Calculated properties

## ordered Mg<sub>0.75</sub>Zn<sub>0.25</sub>S (P-43m)
r²SCAN results
static dielectric constant: 6.8

## Al<sub>5</sub>AuS<sub>8</sub> (F-43m)
r²SCAN results
static dielectric constant: 11.3

## Ag<sub>2</sub>CdS<sub>3</sub>SeSn (Cm)
r2SCAN and r2SCAN+rVV10 results
static dielectric constant: 10.4

## Ag<sub>2</sub>GePbS<sub>4</sub> (Ama2)
r²SCAN results
static dielectric constant: 26.9

## MnC6O6N2H6S2F6 (P-1)
r2SCAN+U+rVV10 and HSE06 results
static dielectric constant: 3.6

## Bi<sub>2</sub>Te<sub>3</sub> (R3m)
r2SCAN and r2SCAN+rVV10 results
static dielectric constant: 40.6
experiment: Bi2Te3 (rhombohedral layered (tetradymite type), R-3m): static permittivity 360 (in the basal plane, earlier optical experiment quoted)

## CaO<sub>5</sub>V<sub>3</sub> (P2<sub>1</sub>/m)
r2SCAN+U and HSE06 results
static dielectric constant: 43.5

## BaF<sub>5</sub>Fe (P2<sub>1</sub>/c)
r2SCAN+U and HSE06 results
static dielectric constant: 8.2

## BaSr4S5 (Immm)
r2SCAN and r2SCAN+rVV10 results
static dielectric constant: 11.0

## InSe<sub>3</sub> (P1)
r2SCAN and r2SCAN+rVV10 results
static dielectric constant: 13.7

## FHO<sub>3</sub>S (P2<sub>1</sub>2<sub>1</sub>2<sub>1</sub>)
r2SCAN and r2SCAN+rVV10 results
static dielectric constant: 3.5

## C<sub>4</sub>Ca<sub>2</sub>FeMgO<sub>12</sub> (P-1)
r2SCAN+U and HSE06 results
static dielectric constant: 7.8

## CH3CoNa3O7P2 (P21/m)
r2SCAN+rVV10 and HSE06 results
static dielectric constant: 5.3

## PbFCl-type ClOPr (P4/nmm)
r²SCAN results
static dielectric constant: 13.4

## BaMg(SeO4)2 (R-3)
r²SCAN results
static dielectric constant: 8.2

## CFO<sub>3</sub>RbSr (P-6m2)
r²SCAN results
static dielectric constant: 6.9

## AlFeIrZr (F-43m)
r²SCAN results
static dielectric constant: 44.3

## SrMo(BO3)2 (R-3)
r2SCAN+U and HSE06 results
static dielectric constant: 9.8

## AsCdP (I2<sub>1</sub>2<sub>1</sub>2<sub>1</sub>)
r²SCAN results
static dielectric constant: 15.6

## GaO<sub>3</sub>PSe (P1)
r²SCAN results
static dielectric constant: 5.7

## Hg<sub>2</sub>S<sub>3</sub>Zn (P3m1)
r²SCAN results
static dielectric constant: 16.7

## beta-MnS
r2SCAN and HSE06 results
static dielectric constant: 7.6
experiment: MnS (α, Fm-3m): static permittivity 20

## ZnCrSF5 (P1)
r2SCAN+U and HSE06 results
static dielectric constant: 5.2

## HLi<sub>4</sub>N (I4<sub>1</sub>/a)
r²SCAN results
static dielectric constant: 10.9

## Cs<sub>2</sub>S<sub>3</sub> (Cmc2<sub>1</sub>)
r2SCAN and r2SCAN+rVV10 results
static dielectric constant: 6.9

## CaFeLaO<sub>6</sub>Sn (Pc)
r2SCAN+U and HSE06 results
static dielectric constant: 22.9

## Sr2Cu2SeSF2 (P4mm)
r²SCAN results
static dielectric constant: 12.4

## InNbTeO5(TeO3) (Pca21)
r²SCAN results
static dielectric constant: 36.2

## O<sub>6</sub>PdSrW (P312)
r²SCAN results
static dielectric constant: 15.4

## Ba2Co(SeO3)2Cl2 (Pnnm)
r2SCAN+U and HSE06 results
static dielectric constant: 9.5

## NaLaCoWO6 (P21)
r2SCAN+U and HSE06 results
static dielectric constant: 20.2

## Ba<sub>2</sub>O<sub>3</sub>Zn (C2/c)
r²SCAN results
static dielectric constant: 18.7